formula  symmetry  case  method  result  measured
orthorhombic Sc₂W₃O₁₂  -  -  r²SCAN  static relative permittivity 7.5  -
rhombohedral SnTaS₂  R3̄m, No. 166  -  Meep, on r2SCAN  wire-grid polarisation extinction ratio for 248 nm light 28.9 dB; wire-grid polarizer transmittance at 248 nm 46 %  -
orthorhombic HoRuB₂  Pnma, No. 62  -  linear response in PBEsol  dimensionless e-ph coupling constant 0.97  -
orthorhombic Ba₆Sr₄Mg₂Ga₂OsTa₂W₃O₃₀  Immm, No. 71  -  r2SCAN+U  static relative permittivity 28.4  -
Heusler Co₂TiSn  -  -  r²SCAN  formation enthalpy -0.37 eV per atom  formation enthalpy -154 kJ/mol, or -0.398 eV/atom (powder, 298 K, high-temperature direct synthesis calorimetry)
tetragonal Pd₈SiS  P4̄, No. 81  -  r²SCAN  net magnetic moment μ 0.00 Bohr magnetons per atom  -
hexagonal W₂ReC₃  P6̄2c, No. 190  -  GGA-PBEsol  net magnetic moment μ 0.00 Bohr magnetons per atom  -
hexagonal Sc₂S₃  P6₃/m, No. 176  temperature: 300  r²SCAN  proportion of heat-carrying phonon scattering due to four-phonon interactions in an r2SCAN BTE calculation at 300 K 4.5 %; Λ50 at 300 K (phonon BTE, r2SCAN) 18.3 nm  -
monoclinic BaAl₄SnTe₈  C2, No. 5  -  r²SCAN  incompressibility 18 GPa  -
orthorhombic ZnZrN₂  Pna2₁, No. 33  -  r²SCAN  net magnetic moment μ 0.00 Bohr magnetons per atom  -
monoclinic MoBO₃  C2/c, No. 15  -  r2SCAN+U  net magnetic moment μ 0.00 Bohr magnetons per atom  -
monoclinic MgTaVIr₃Sb₃  Cm, No. 8  -  r²SCAN  formation enthalpy -0.59 eV per atom  -
orthorhombic ScSbSe₃  Pnma, No. 62  -  HSE  calculated bandgap energy 1.65 eV  -
triclinic KBiCl₄  P1̄, No. 2  -  r2SCAN+rVV10  calculated minimum direct band gap 3.92 eV  -
cubic HfIr₃H  Pm3̄m, No. 221  -  SCAN  volume 12.4 Å³ per atom  -
orthorhombic Sn₄GeSbI  F222, No. 22  (001) slab  r²SCAN  surface energy per unit area 0.34 J m⁻²  -
tetragonal LiIn₂GaAs₂Se₂  P4̄m2, No. 115  (001) slab  r2SCAN+rVV10  surface energy per unit area 0.49 J m⁻²  -
Y3Mg  R-3m  -  r²SCAN  volume 31.9 Å³ per atom  -
CdGeO₃ perovskite  -  -  HSE  calculated bandgap energy 2.94 eV  -
Pd2TiO6  P42/mnm  -  r2SCAN+U  volume 10.6 Å³ per atom  -
tetragonal Sc₂ZrC₄  P4/mmm, No. 123  -  GGA-PBEsol  net magnetic moment μ 0.00 Bohr magnetons per atom  -
cubic ReTeS  F4̄3m, No. 216  temperature: 300  Boltzmann equation in r2SCAN+rVV10  average κL at 300 K (BTE, r2SCAN) 13.09 W/mK; minimum principal component of κph(300 K) from the BTE at the r²SCAN level 13.09 W/mK; highest-to-lowest directional ratio of lattice thermal conductivity κl at 300 K obtained by solving the BTE with r2SCAN force constants 1.00; mean fractional phonon linewidth at T = 300 K from r²SCAN Boltzmann transport calculations 0.30 %; wave-like tunneling fraction of the lattice thermal conductivity at 300 K from the Boltzmann transport equation with r2SCAN 1.00 %  -
monoclinic La₃Ni₂O₇  P2₁/m, No. 11  element: O  r2SCAN+U, harmonic  RMS displacement of O along one axis at 298 K (r2SCAN+U) 0.099 Å  -
Nb3TeI7  P63mc  -  HSE  calculated minimum direct band gap 1.24 eV  -